DFT results

## LiMo₃S₆ [P3̄m1], external pressure of 3 GPa
DFT-PBE results
computed band gap: 0.00 eV

## YGaO₃ [R3̄], ordered R3̄ structure with 43% unlike-atom pairs
PBE0 results
computed band gap: 4.61 eV

## HfPd [Pm3̄m]
DFT-PBE results
remark: doubtful: the cell isn't fully relaxed
computed band gap: 0.00 eV

## SnGe5N8 [Pm]
PBE0@PBE results
computed band gap: 3.71 eV

## hexagonal GeSb4Te7 [P-3m1], -2.4% biaxial strain in the (0001) plane
HSE06@PBE results
remark: doubtful: the step to a band edge, which was taken from another method's bands, may not hold here
computed band gap: 0.41 eV
measured: GeSb4Te7 (amorphous): optical gap = 0.5 eV (film, optical transmission)

## tetragonal gamma-LiAlO₂
DFT-HSE06 results
computed band gap: 6.49 eV

## CdHgZn₂S₄ [P3m1], +2% (101̄0) biaxial strain, out-of-plane dimension fixed
HSE06@PBE results
computed band gap: 1.63 eV

## Ga₂PAs [P3m1], biaxially strained by +1.6% in the (0001) plane
DFT-PBE results
computed band gap: 0.67 eV
measured: unstrained Ga2PAs (alloy, F-43m): band gap = 2.0 eV (300 K)

## CsBiO3 [Pm-3m], -2.4% uniaxial strain along [001], other dimensions held
DFT (LDA) results
computed band gap: 0.00 eV

## MgZnO₂ [Pm]
DFT-HSE06 results
computed band gap: 3.36 eV
measured: Mg0.5Zn0.5O (alloy): band gap = 4.5 eV (film, metastable solid solution)

## Mn3PtCo2Sb3 [P3m1]
DFT-r2SCAN results
computed band gap: 0.00 eV

## Mo₂S₃Se [Pmm2], biaxially strained by +3.6% in the (010) plane
HSE06@PBE results
computed band gap: 0.68 eV
measured: Mo2S3Se (alloy, P63/mmc): optical gap = 1.79 eV (1 layer, photoluminescence)